Simulation summary

formula & symmetry & case & theory & theoretical band gap [eV] & experimental value \\
\hline
β-quartz SiO2 & - & +1.5% uniaxial strain along [1-100] & PBE+D3(BJ) & 5.66 & unstrained SiO2 (amorphous): band gap 8.9 eV (approximate) \\
LiCuClBr & P3m1 & - & r²SCAN & 1.70 & - \\
kieserite-type MgH2SeO5 & C2/c & -3% uniaxial strain along [010] & HSE06@PBE & 5.45 & - \\
AgCrS2 & R3m & - & PBE+U & 0.88 & - \\
GeSnO3 & Pm-3m & - & LDA & 1.79 & - \\
ordered Cd0.5Zn0.5O & P3m1 & -0.5% biaxial strain in the (0001) plane & AM05 & 0.00 & - \\
WMoS3Se & P3m1 & at 2 GPa & PBE+D3(BJ) & 0.63 & - \\
Ti3Al & P63/mmc & +1% uniaxial strain along [0001], other dimensions held & WC & 0.00 & unstrained Ti3Al (P63/mmc): band gap 0 eV (metallic, no gap) \\
ordered Zr0.75Ti0.25O2 & Pmm2 & - & rSCAN & 2.98 & - \\
RuIr3Ni2Si3 & P3m1 & -3% uniaxial strain along [0001] & r2SCAN+rVV10 & 0.00 & - \\
ordered Ta0.5Nb0.5O2 & P21/c & - & TPSS & 0.00 & - \\
Ba2ZrTiO6 & Fm-3m & at 5 GPa & r²SCAN & 2.90 & Ba2ZrTiO6 (alloy, Pm-3m) at ambient pressure: band gap 3.3 eV (diffuse reflectance) \\
GeO & Cmc21 & at 4 GPa & LDA & 1.36 & - \\
ordered ScGa0.5Al0.5 & Cmmm & on the lattice of Ti2GaAl & r²SCAN & 0.00 & - \\
LaAgTi2O6 & P4/mmm & - & HSEsol & 3.23 & - \\
BaSc2Zr & P-6m2 & on the lattice of BaY2Zr & GGA-PBE & 0.00 & - \\